Simulation summary

## orthorhombic VLi3S4 (space group Pmn21, No. 31)
HSE results
computed minimum vertical gap between the valence and conduction bands: 2.80 eV

## rhombohedral NiVB2O6 (space group R-3, No. 148)
r2SCAN+U results
computed minimum vertical gap between the valence and conduction bands: 1.36 eV

## trigonal AuBiTe2 (space group P3m1, No. 156)
HSE results
computed minimum vertical gap between the valence and conduction bands: 0.42 eV

## CsFeTiO4 (space group P321)
r2SCAN+U results
computed minimum vertical gap between the valence and conduction bands: 3.19 eV

## tetragonal Al5Ba4Te11I (space group I-4, No. 82)
HSEsol results
computed minimum vertical gap between the valence and conduction bands: 2.68 eV
computed electronic band gap E_g with SOC included: 2.27 eV
density ρ: 5.01 g/cm^3
energy relative to the most stable decomposition products: 58 meV per atom

## MnO(OH) (space group P1)
PBE+U results
computed minimum vertical gap between the valence and conduction bands: 0.36 eV

## tetragonal VLaO4 (space group I41/amd, No. 141)
r²SCAN results
computed minimum vertical gap between the valence and conduction bands: 3.47 eV

## rhombohedral AlMg4SbTe4 (space group R3m, No. 160)
HSE results
computed minimum vertical gap between the valence and conduction bands: 2.10 eV

## triclinic IrGe3BAs4 (space group P1, No. 1)
HSE results
computed minimum vertical gap between the valence and conduction bands: 1.78 eV

## tetragonal NiRb2O2 (space group I4/mmm, No. 139)
GGA-PBE results
computed minimum vertical gap between the valence and conduction bands: 1.33 eV

## tetragonal TaLaBa2O6 (space group I4/m, No. 87)
HSE results
computed minimum vertical gap between the valence and conduction bands: 5.22 eV

## LiRuO3 (space group R-3)
r²SCAN results
computed minimum vertical gap between the valence and conduction bands: 1.35 eV

## tetragonal FeO (space group I-4m2, No. 119)
HSE results
computed minimum vertical gap between the valence and conduction bands: 1.32 eV

## orthorhombic Al3Na5K6H18 (space group Cmmm, No. 65)
HSE results
computed minimum vertical gap between the valence and conduction bands: 1.04 eV

## tetragonal BaXeF8 (space group I-4, No. 82)
HSE results
computed minimum vertical gap between the valence and conduction bands: 5.15 eV

## trigonal PbCs2F6 (space group P-3m1, No. 164)
HSE results
computed minimum vertical gap between the valence and conduction bands: 5.94 eV
density ρ: 5.20 g/cm^3

## triclinic NbS3
HSE results
computed minimum vertical gap between the valence and conduction bands: 1.40 eV
lab value: NbS3 (type II, P21/m): band gap 0.38 eV (Peierls (CDW) gap 2Δ, below the Peierls transition, resistivity)

## rhombohedral Mo2VCrO6 (space group R3, No. 146)
r2SCAN+U results
computed minimum vertical gap between the valence and conduction bands: 1.60 eV

## orthorhombic Cs5O2F5 (space group Cmmm, No. 65)
HSE06+D3 results
computed minimum vertical gap between the valence and conduction bands: 3.79 eV
density ρ: 4.22 g/cm^3
energy relative to the most stable decomposition products: 68 meV per atom

## Hg2HfF8 (space group Cc)
HSE results
computed minimum vertical gap between the valence and conduction bands: 4.52 eV
computed electronic band gap E_g with SOC included: 4.25 eV
density ρ: 8.29 g/cm^3
energy relative to the most stable decomposition products: 42 meV per atom

## NiO (space group Fm-3m)
r2SCAN+U+rVV10 results
computed minimum vertical gap between the valence and conduction bands: 3.87 eV
lab value: NiO (R-3m): band gap 4.0 eV (powder, O K-edge x-ray emission and absorption)

## NaClO4·H2O (space group C2/c)
r2SCAN+rVV10 results
computed minimum vertical gap between the valence and conduction bands: 6.40 eV

## rhombohedral In2MgTe4 (space group R-3m, No. 166)
HSE results
computed minimum vertical gap between the valence and conduction bands: 0.96 eV

## cubic ZrRb2Br6 (space group Fm-3m, No. 225)
HSE results
computed minimum vertical gap between the valence and conduction bands: 3.77 eV

## trigonal BiBa2O3I (space group P3m1, No. 156)
r2SCANh results
computed minimum vertical gap between the valence and conduction bands: 4.36 eV
density ρ: 4.90 g/cm^3
energy relative to the most stable decomposition products: 225 meV per atom

## orthorhombic TeSeO3 (space group Pnma, No. 62)
HSE results
computed minimum vertical gap between the valence and conduction bands: 1.79 eV

## triclinic Au3BiI6 (space group P-1, No. 2)
HSE results
computed minimum vertical gap between the valence and conduction bands: 2.02 eV

## hexagonal AgKTe (space group P63/mmc, No. 194)
HSEsol results
computed minimum vertical gap between the valence and conduction bands: 1.29 eV
density ρ: 4.89 g/cm^3
energy relative to the most stable decomposition products: -52 meV per atom

## rhombohedral IrNiSr3O6 (space group R-3c, No. 167)
r²SCAN results
computed minimum vertical gap between the valence and conduction bands: 0.18 eV

## Na2C2O4 (space group P21/c)
HSE results
computed minimum vertical gap between the valence and conduction bands: 5.29 eV
density ρ: 2.31 g/cm^3
energy relative to the most stable decomposition products: 22 meV per atom

## monoclinic Lu3Ta2O10H (space group Pc, No. 7)
r2SCANh results
computed minimum vertical gap between the valence and conduction bands: 5.12 eV
density ρ: 9.41 g/cm^3
energy relative to the most stable decomposition products: 21 meV per atom

## orthorhombic Nb2Hf2O9 (space group Ima2, No. 46)
HSE results
computed minimum vertical gap between the valence and conduction bands: 3.44 eV